Computed values

Ba₅In₄Sb₆ in Pmmn, no. 59
functional: r²SCAN
optical permittivity ε_opt: 12.24

CsCl-type ScCu
functional: r²SCAN
K0: 96 GPa

Na₆Ni₃MnSb₂O₁₂ in P2, no. 3
functional: HSE06, on the structure from r2SCAN+U, of the electrons alone, at long wavelengths
birefringence: 0.212
index of refraction: 1.836

ZrOTe in P4/nmm, no. 129
functional: BSE on r2SCAN
O K-edge linear dichroism: 1.39 Mb
BSE depth of the lowest-energy O K-edge XAS peak below the CBM: -0.1 eV

wurtzite indium phosphide
functional: r²SCAN
density: 4.70 g cm⁻³
E_coh per atom: 3.27 eV atom⁻¹
measured: InP (F-43m): density = 4.8 g/cm³ (given as specific gravity); InP (zincblende, F-43m): cohesive energy = 3.3 eV per atom

ZnPt3O6 in Cmmm, temperature: 300, mass of: Pt, mass: 40.0
functional: Boltzmann equation in the hybrid HSE06, with Pt's mass set to 40
orientationally averaged κph at T = 300 K from the BTE with HSE06 force constants and an artificial mass for one element: 18.29 W/mK
maximum directional κ_lat at T = 300 K from the phonon BTE with HSE06 force constants and an artificial mass for one element: 25.65 W/mK
lowest directional κL at 300 K from the HSE06 phonon Boltzmann transport equation with one element's mass modified: 11.51 W/mK
phonon thermal conductivity anisotropy (highest/lowest direction) at 300 K from the Boltzmann equation in HSE06, with mass substitution on one element: 2.23
average isotopically pure lattice thermal conductivity at 300 K (BTE, HSE06, atomic mass of one element changed): 18.60 W/mK
mean frequency-normalised phonon broadening at 300 K from HSE06 Boltzmann transport with one element's atomic mass artificially changed: 1.29 %

thortveitite-type magnesium pyroarsenate in C2/m, no. 12
functional: r²SCAN
volume per atom: 11.8 A^3/atom
measured: volume = 11.77 Å³/atom (diffraction)

AuSbAs in P213
functional: r²SCAN
density: 9.53 g cm⁻³
ΔE vs. competing phases: 28 meV atom⁻¹
E_coh per atom: 2.95 eV atom⁻¹
DOS at EF: 0.48 per eV per atom

NaSc₂S₃ in P6₃/mmc, no. 194
functional: r²SCAN
ΔEf: -2.04 eV atom⁻¹

B-site ordered inverse spinel nickel ferrite in P4₁22, no. 91
functional: r2SCAN+U
frequency ω of the phonon with the highest infrared intensity: 560 1/cm
integrated molar absorption coefficient of the strongest IR line: 1591 km/mol per formula unit
summed intensity of all IR-active modes per unit volume: 75.89 km/mol per Å³
strength of the most intense infrared absorption line normalised to the summed strength of all lines: 29 %
highest Γ-point phonon frequency without LO–TO splitting: 704 1/cm
measured: NiFe2O4 (alloy, Fd-3m): highest zone-centre phonon = 705 cm⁻¹ (295 K, polarized Raman)

BaSn₂Bi in P4/mmm, no. 123
functional: r2SCAN+rVV10
avg. imaginary dielectric constant from band-to-band transitions (800–2500 nm): 46.5
volume-normalized absorption cross-section of a small spherical particle in water, averaged over λ = 700–1350 nm: 2.62 μm² per μm³
volume-normalized absorption cross-section of a small spherical particle in water, averaged over λ = 400–700 nm: 15.0 μm² per μm³

chalcopyrite magnesium germanium arsenide
functional: Boltzmann equation in r2SCAN
Wigner coherence term as a fraction of the total lattice thermal conductivity at 300 K (r2SCAN, Boltzmann transport): 0.97 %
r2SCAN anisotropy ratio (max/min) of the lattice thermal conductivity κL at 300 K: 1.12
lattice thermal conductivity along the least conductive direction at 300 K (r2SCAN): 15.24 W/mK
mean phonon Γ/ω (r2SCAN, 300 K): 0.6 %
average lattice thermal conductivity at 300 K from the Boltzmann transport equation with r2SCAN: 15.85 W/mK